At the r2SCAN level, rock-salt scandium(II) oxide shows a volume of 11.0 Å³/atom. At the r²SCAN+rVV10 level, ZnTmNaS3 [R3m] shows a volume of 21.0 Å³/atom. According to rev-vdW-DF2, beta-stannous sulfide has a volume of 24.2 Å³/atom. Experiment gives SnS (Pnma) a volume of 24.31 Å³/atom (diffraction). According to HSE06, GaLiSi2As4 [I-42m] has a volume of 21.4 Å³/atom. At the r²SCAN+rVV10 level, PbSnS2 [Pmn21] shows a volume of 25.4 Å³/atom. At the r²SCAN+U level, potassium tetratitanate [P2_1/m] shows a volume of 14.0 Å³/atom. According to r2SCAN, Fe2CoS3 [Imm2] has a volume of 18.5 Å³/atom. At the r2SCAN level, Sn2GeRuS4 [P1] shows a volume of 21.6 Å³/atom. At the r²SCAN+rVV10 level, RbNdTe2 [R-3m] shows a volume of 38.9 Å³/atom. Measurements on it find a volume of 38.70 Å³/atom (diffraction). At the r²SCAN+U level, nickel(II) dichromate [I4_1/a] shows a volume of 17.7 Å³/atom. At the r2SCAN level, LuLa8NaSi6O26 [P3] shows a volume of 13.8 Å³/atom. According to r²SCAN+rVV10, ZnCd2AsI3 [Pm] has a volume of 35.3 Å³/atom. According to r2SCAN, In2Ba5Se8 [Fmm2] has a volume of 34.9 Å³/atom. At the r²SCAN+rVV10 level, Sb2TeO8 [P2_1/c] shows a volume of 11.3 Å³/atom. At the r²SCAN+rVV10 level, AlGaSe3 [P-3m1] shows a volume of 23.3 Å³/atom. At the r²SCAN+U level, VBiO3 [P2_1/c] shows a volume of 12.0 Å³/atom. According to r2SCAN, CoMg2H6 [P6_3mc] has a volume of 7.3 Å³/atom. According to r²SCAN0, Re2Rb4O9 [P1] has a volume of 20.1 Å³/atom. According to r2SCAN, HfPtO4 [P2/m] has a volume of 13.6 Å³/atom. According to r2SCAN, Zn15Mg2Na2 [R-3m] has a volume of 16.3 Å³/atom. At the r2SCAN level, NbTiBiCaO6 [R3] shows a volume of 12.1 Å³/atom. According to r2SCAN, germanium diarsenide [Pmc2_1] has a volume of 26.5 Å³/atom. At the r²SCAN+rVV10 level, MgHg2CdTe4 [I-42m] shows a volume of 34.3 Å³/atom. According to HSE06, PtMgTeO6 [P321] has a volume of 10.6 Å³/atom.